hexagonal titanium nitride (space group P-62m)
functional: SevenNet-0 (machine-learned potential)
V/N: 11 A^3/atom
lab value: TiN (Fm-3m): volume 9.51 Å³/atom (diffraction)

monoclinic Hf2Zr4B3C (space group C2)
functional: PBEsol
remark: doubtful: it relaxed to a cell whose proportions differ from the given one's by over 8%
B_0: 145 GPa

tetragonal Ni2CuAl (space group I4/mmm)
functional: r2SCAN
electron-phonon resistivity at 300 K: 4 μΩ cm

monoclinic Ti4SiO (space group P2/m)
functional: PBEsol
ΔH_f: -1.1 eV/atom

ZnTiIrGa (space group F-43m)
functional: WC
V/N: 14 A^3/atom

monoclinic MgVO2 (space group C2/m), [100] axis strained uniaxially by +2%
functional: LC-ωPBE
magnetization M: 0.0 μ_B/atom

SnSi6C (space group Pm)
functional: r2SCAN
a: 6.132 angstrom
unit-cell parameter b: 3.687 angstrom
c-axis length: 6.582 angstrom
calculated density: 3.339 g/cm3
avg. NN distance r_NN: 2.167 angstrom
∠(a, c) of the conventional cell: 90.15 °

monoclinic Ir5RhSi4 (space group C2/m)
functional: r2SCAN
density of electronic states g(E) within roughly 0.4 eV on either side of the Fermi level: 0.207 states/eV per atom
max. Γ phonon freq. (computed cell): 465.5 cm⁻¹
formation energy referenced to the P-3m1 phases of Ir3Si2 and Rh3Si2: -5.509 meV atom⁻¹

monoclinic VPt2Ni2 (space group C2/m)
functional: SevenNet-0 (machine-learned potential)
remark: doubtful: it relaxed to a cell whose proportions differ from the given one's by over 8%
lowest zone-center optical phonon frequency (negative if imaginary): 102.5 cm⁻¹

monoclinic Ba2Y2O5 (space group C2/m), -4.5% strain along the [100] axis, no transverse cell relaxation
functional: r2SCAN
calculated direct gap E_g,dir: 3.325 eV

hexagonal Mg2In (space group P-62m)
functional: vdW-DF2
remark: doubtful
density of electronic states g(E) within roughly 0.2 eV on either side of the Fermi level: 0.401 states/eV per atom

triclinic Ag4C2S5O (space group P1)
functional: HSEsol
electron effective mass: 0.71 m0